We ran r2SCAN on Mg2FeH6 (Fm-3m) and found that its formation enthalpy is -0.32 eV/atom. In experiments on Mg2FeH6 (Fm-3m), the formation enthalpy is -247.2 kJ/mol, or -0.2847 eV/atom.
When YTi4N6 (C2) is calculated with r2SCAN, the formation enthalpy is -1.69 eV/atom.
When V2AlC MAX phase (P63/mmc) is calculated with r2SCAN, the formation enthalpy is -0.59 eV/atom. Experiment gives V2AlC (P63/mmc) a formation enthalpy of -188 kJ/mol (give or take 0.037, at 298 K, from a reaction's equilibrium temperature).
We ran r²SCAN+rVV10 on Si2Se (Cmcm) and found that its formation enthalpy is -0.20 eV/atom.
When EuZnGe (P63/mmc) is calculated with r2SCAN, the formation enthalpy is -0.67 eV/atom.
We ran r²SCAN+U on CoTiO3 (R-3) and found that its formation enthalpy is -2.51 eV/atom. As measured, it has a formation enthalpy of -1207 kJ/mol (298 K).
When LaMnB (P4/nmm) is calculated with r2SCAN, the formation enthalpy is -0.24 eV/atom.
We ran r2SCAN on antiperovskite Ti3InC (Pm-3m) and found that its formation enthalpy is -0.65 eV/atom.
When NaScTiO4 (Pmc21) is calculated with r2SCAN, the formation enthalpy is -3.24 eV/atom.
We ran r2SCAN on CoAuSe4 (P2/m) and found that its formation enthalpy is -0.22 eV/atom.
We ran r2SCAN on Ca3LaNi2 (C2/m) and found that its formation enthalpy is -0.11 eV/atom.
When KNiSbO4 (Cm) is calculated with r²SCAN+U, the formation enthalpy is -1.65 eV/atom.
We ran r2SCAN on HfCuSi2 (P4/nmm) and found that its formation enthalpy is -0.47 eV/atom.
When In8As7P (F-43m) is calculated with r²SCAN+rVV10, the formation enthalpy is -0.36 eV/atom.
When SnTe5 (P-3m1) is calculated with r²SCAN+rVV10, the formation enthalpy is -0.03 eV/atom.
When O3-NaScO2 (R-3m) is calculated with r²SCAN+rVV10, the formation enthalpy is -3.16 eV/atom.